Computed values

With r²SCAN, we obtain for tetragonal Zr4RhZn3 (#123) a CIELAB lightness of 80, a color coordinate a* of -1, a CIELAB b* of 6 and a CIE 1976 a,b chroma of 6. Calculations on monoclinic LaBi5O9 (#8) with r2SCAN+rVV10 shifted to the HSE06 gap yield a calculated excess of the optical onset over the energy gap of 0.27 eV, a threshold energy for direct absorption of 10 per micrometer of 3.66 eV, a direct absorption coefficient at 589 nm of 0.00 per μm and a photovoltaic efficiency limit of a 0.5 μm film from direct optical transitions of 13.2 %. With r²SCAN, we obtain for tetragonal Ti2FeNi (#123) an enthalpy of formation of -0.28 eV per atom. As measured, Ti2FeNi (alloy, Pm-3m) has a formation enthalpy of -0.3545 eV/atom (300 K, solution calorimetry in liquid Al). With r2SCAN+rVV10, we obtain for monoclinic GaAlTe3 (#9) a second-order elastic constant C44 of 16.7 GPa, a second-order elastic constant C55 of 17.6 GPa, a second-order elastic constant C66 of 22.2 GPa, a second-order elastic constant C15 of 7.2 GPa, a second-order elastic constant C25 of -6.7 GPa and a second-order elastic constant C35 of -1.0 GPa.